Computed values

compound & space group & case & method & remark & result & measured \\
\hline
Ga2 La1 O6 Y1 & P4/mmm & - & DFT-PBEsol & doubtful & hole mass (harmonic mean over directions) 0.892 m_e & - \\
Ru2GeSi & P21 & +1.6% uniaxial strain along [010] & MACE-MPA-0 (machine-learned potential) & - & energy relative to the unstrained cell 1.784 meV/atom; uniaxial stress, positive in tension 2.497 GPa & - \\
Ag3 Cu5 O4 & Cm & ε_biax = +3% in the (001) plane, all other strains zero & DFT-PBEsol & doubtful: the gap is so narrow that the bands may be inverted & electron effective mass 0.92 m_e & - \\
HfSi5N8 & Pm & - & DFT-PBEsol & - & electron effective mass 0.91 m_e & - \\
Os2 Si2 Th1 & I4/mmm & under uniaxial strain of +3% in the [001] direction, other dimensions fixed & optB88-vdW & - & density of states within about 0.2 eV of the Fermi level 0.554 states/eV per atom & - \\
Mo1 Re1 S2 Se2 & P3m1 & - & DFT (LDA) & - & volume 18.0 Å³/atom & - \\
Mo2 W1 & Fmmm & uniaxially strained by +3% along [001] & DFT-PBEsol & - & volume 15.6 Å³/atom & - \\
Ti2SSe2Te & Cm & - & PBE+D3(BJ) & - & density of states within about 0.2 eV of the Fermi level 0.319 states/eV per atom & - \\
Ge1 O4 Sn1 & Cmmm & uniaxially strained by -3% along [001] & DFT-PBEsol & - & lattice constant a 6.541 Å; lattice constant b 6.614 Å; lattice constant c 2.962 Å; density 6.618 g/cm³; mean distance to the nearest neighbour 1.929 Å; shortest distance from Sn to its first shell of neighbours 2.011 Å & - \\
B1 P2 Sb1 & P3m1 & - & rev-vdW-DF2 & - & density 4.038 g/cm³; mean distance to the nearest neighbour 2.208 Å; lattice constant a 3.367 Å; lattice constant c 24.43 Å; mean distance from the P site to its first shell of neighbours 2.186 Å & - \\
Bi1 Sb1 Te3 & R3m & at p = 4 GPa & rev-vdW-DF2 & - & volume 31.3 Å³/atom & - \\
Mo1 O6 W1 & Amm2 & - & DFT-PBE & - & electron effective mass 0.46 m_e & - \\
Bi4 Ge1 Se8 Sn1 & - & 2D slab & DFT-HSE06 & - & calculated band gap 0.89 eV & - \\
In3GaP3Sb & Pmm2 & +2.25% shear strain between [001] and [100] & WC & - & energy relative to the unstrained cell 1.596 meV/atom; shear stress 0.869 GPa & - \\
Cl1 H1 Li2 & R-3m & uniaxially strained by +3% along [1-100] & PBE+D2 & - & mean electronic relative permittivity 3.389 & - \\
β-tridymite silicon(IV) oxide & - & - & PET-OMat-S (machine-learned potential) & - & volume 17.3 Å³/atom & volume 15.23 Å³/atom (diffraction) \\
Ag1 Cu2 Sn1 & Pm & - & SevenNet-l3i5 (machine-learned potential) & - & volume 16.2 Å³/atom & - \\
Cd2 Mg1 Te3 & P3m1 & uniaxially strained by -2.4% along [11-20] & DFT-PBEsol & - & hole mass (harmonic mean over directions) 0.238 m_e; energy relative to the unstrained cell 2.508 meV/atom; uniaxial stress, positive in tension -0.945 GPa & - \\
M'-yttrium orthotantalate & P2/c & - & DFT-PBEsol & - & formation energy -3.37 eV/atom & formation enthalpy -2067 kJ/mol (M' monoclinic, powder, 298 K, oxide melt solution calorimetry with literature oxide enthalpies) \\
C1 Cr2 Mo4 N5 & P3m1 & - & SevenNet-0 (machine-learned potential) & - & lowest optical phonon at the zone centre (negative if imaginary) -141.5 cm⁻¹ & - \\
Mo2 Si8 Ta1 W1 & Cmm2 & - & r2SCAN+rVV10 & - & volume 13.6 Å³/atom & - \\
ZrSiSe (zirconium silicon selenide) & P4/nmm & - & PBE+D3(BJ) & - & volume 18.0 Å³/atom & volume 18.30 Å³/atom (diffraction) \\
face-centered cubic scandium & - & - & DFT-r2SCAN & - & volume 25.2 Å³/atom & volume 23.41 Å³/atom (diffraction) \\
P2S5 (phosphorus(V) sulfide) & Fdd2 & - & LAK & doubtful & hole mass (harmonic mean over directions) 1.508 m_e & - \\